Computed values

Ti2Ni9Ir (C2/m) by r2SCAN → mean Bader charge on titanium atoms 1.48 e, mean Bader charge on nickel atoms -0.24 e, mean Bader charge on iridium atoms -0.80 e
MnZn2 (I4_1/amd, No. 141) by r2SCAN → V/N 13.9 Å³ per atom
ZnAuO2 (P-1, No. 2) by r2SCAN → E_above_hull 86 meV per atom, cohesive energy 3.46 eV/atom, ρ 9.84 g/cm³, SOC-corrected formation energy -0.821 eV/atom
NiGaCrO4 (P4_122, No. 91) by HSE06 → calculated Eg 4.47 eV
CoMn(PO4)2 (P2_1/m, No. 11) by r²SCAN+U → stiffness matrix element C11 130 GPa, stiffness matrix element C12 14.0 GPa, stiffness matrix element C13 42.5 GPa, stiffness matrix element C22 191 GPa, stiffness matrix element C23 6.9 GPa, stiffness matrix element C33 154 GPa
C2H6OS (P2_1/c, No. 14) by r²SCAN+rVV10 → shortest C–H distance 1.09 Å, shortest O–S distance 1.51 Å
FrTl3Cl8 (P-3m1, No. 164) by HSE06 → calculated Eg 2.99 eV
YFe3Si2 (P6_3/mmc, No. 194) by r2SCAN → total magnetic moment per atom 0.98 Bohr magnetons per atom
Ta5W6Mo (Immm) by r2SCAN → interband imaginary permittivity ε″ at 0.5 eV 43, interband imaginary permittivity ε″ at 0.75 eV 30, interband imaginary permittivity ε″ at 1 eV 24, interband imaginary permittivity ε″ at 1.25 eV 23, interband imaginary permittivity ε″ at 1.5 eV 26, interband imaginary permittivity ε″ at 2 eV 18
RbCu2(SO4)2(OH)·H2O (Cm) by r²SCAN+U → highest spin moment in any atom-centred sphere 0.75 μB, mean spin splitting ⟨ΔEs⟩ of the filled bands (topmost 1 eV) 0.040 eV, average spin splitting within 1 eV above the conduction band minimum 0.008 eV, energy of the lowest competing magnetic order relative to the lowest altermagnetic order 0.0 meV per magnetic atom
TaNb2O7F (Cmmm) by r2SCAN → mean Bader atomic volume of tantalum 9.0 Å3, mean Bader atomic volume of niobium 8.7 Å3, mean Bader atomic volume of oxygen 13.4 Å3, mean Bader atomic volume of fluorine 12.9 Å3
TiW3N4 (Pm-3m, No. 221) by r2SCAN → mean Bader charge on titanium atoms 1.76 e, mean Bader charge on tungsten atoms 1.77 e, mean Bader charge on nitrogen atoms -1.77 e
Tl5Se2Cl (P4/ncc) by r²SCAN+rVV10 → B/G 2.06, compressional wave velocity 2.23 km/s, transverse sound velocity 1.21 km/s, average acoustic velocity 1.35 km/s, Debye temperature θD 130 K, κL,min 0.27 W m⁻¹ K⁻¹
C12H9ClN2O2Ru (P-1, No. 2) by r²SCAN+rVV10 → absolute value of the nuclear quadrupole coupling constant of chlorine 26.1 MHz, Cl NQR frequency ν_NQR (highest line) 13.1 MHz
YPtZn2Ga (Imm2, No. 44) by r2SCAN → lightness in the CIE L*a*b* color space 81, a* value 9, yellowness (b*) 11, C* value in CIELAB color space 14
FeRuTe4 (P2/m, No. 10) by r2SCAN → stiffness matrix element C11 187 GPa, stiffness matrix element C12 72.0 GPa, stiffness matrix element C13 48.1 GPa, stiffness matrix element C22 198 GPa, stiffness matrix element C23 36.5 GPa, stiffness matrix element C33 245 GPa
Co2Pt9Zn (P4/mmm, No. 123) by r2SCAN → V/N 14.6 Å³ per atom
BaNiGe3 (I4mm, No. 107) by r2SCAN → elastic shear modulus 46.3 GPa, Young modulus 116 GPa, lateral contraction ratio ν 0.25, ρ 6.78 g/cm³, inverse volume compressibility 76.6 GPa, AU 0.08
Tl4PoSe4 (C2/m, No. 12) by HSE06 → calculated Eg 0.35 eV
LaMgSi (I4/mmm) by r2SCAN → principal component of the electric field gradient at the lanthanum site 4.34 ×10²¹ V/m², EFG asymmetry (La) 0.00, absolute value of the nuclear quadrupole coupling constant of lanthanum 21.6 MHz, La NQR frequency ν_NQR (highest line) 4.64 MHz, principal component of the electric field gradient at the magnesium site -0.25 ×10²¹ V/m², EFG asymmetry (Mg) 0.86
TlHgI (P4/nmm, No. 129) by r²SCAN+rVV10 shifted to the HSE06 gap → long-wavelength index of refraction 3.01, high-frequency dielectric constant 9.07, index of refraction at 589 nm 3.88, long-wavelength birefringence 0.071, Δn(589 nm) 0.402, direct optical absorption onset E_onset at 1 μm⁻¹ 2.02 eV
Ba2Zn2As2O (P63/mmc) by r2SCAN → dE_g/dP 60.7 meV/GPa, calculated band gap volume deformation potential -3.56 eV, calculated direct-gap volume deformation potential aV -3.56 eV, inverse volume compressibility 58.7 GPa
C13H16O3Si (Cc, No. 9) by r²SCAN+rVV10 → mean Bader charge on hydrogen atoms 0.05 e, mean Bader charge on silicon atoms 2.90 e, mean Bader charge on carbon atoms -0.01 e, mean Bader charge on oxygen atoms -1.17 e
CePtSn (P-62m, No. 189) by r2SCAN → V/N 23.2 Å³ per atom [experiment: CePtSn (Pna21): volume 23.07 Å³/atom (diffraction)]
ScRhAl2 (Cmcm, No. 63) by r2SCAN → Sc 3d partial density of states at the Fermi level per eV per Sc atom 0.87, Rh 4d partial density of states at the Fermi level per eV per Rh atom 0.34, Al 3p partial density of states at the Fermi level per eV per Al atom 0.42
C18H24I2 (P-1, No. 2) by r²SCAN+rVV10 → electron effective mass at 2° from [1−10] 1.2 m_e, electron effective mass at 7° from [11−1] 7.4 m_e, electron effective mass at 7° from [111] 11 m_e
Y2IrCuC (P4/mmm, No. 123) by r2SCAN → bulk modulus B0 124 GPa
La2MgZn4In3 (P-4m2, No. 115) by r2SCAN → N(EF) 0.35 per eV per atom
TlSr3NiO6 (C2/c) by r²SCAN+U → total magnetic moment per atom 0.09 Bohr magnetons per atom
La4Ti3O12 (R-3, No. 148) by r2SCAN → mean Bader atomic volume of lanthanum 17.3 Å3, mean Bader atomic volume of titanium 6.8 Å3, mean Bader atomic volume of oxygen 12.1 Å3
Hf2CuAl3 (Cm, No. 8) by r2SCAN → mean Bader charge on hafnium atoms 1.16 e, mean Bader charge on copper atoms -1.80 e, mean Bader charge on aluminum atoms -0.17 e
Mn3Al10 (P63/mmc) by r2SCAN → elastic shear modulus 71.7 GPa, Young modulus 174 GPa, lateral contraction ratio ν 0.22, ρ 3.75 g/cm³, inverse volume compressibility 102 GPa, AU 0.03 [experiment: density 3.708 g/cm³ (X-ray)]